DFT results

Within rSCAN, a freestanding sheet of molybdenum diselenide is found to have a calculated smallest direct gap of 1.529 eV.

orthorhombic cuprous aluminum tetrachloride (Cmmm) (P = 6 GPa) was studied in GGA-PBE, where its calculated smallest direct gap equals 1.722 eV. Measurements on CuAlCl4 (P-42c) at ambient pressure find an optical gap of 4.39 eV (powder, diffuse reflectance).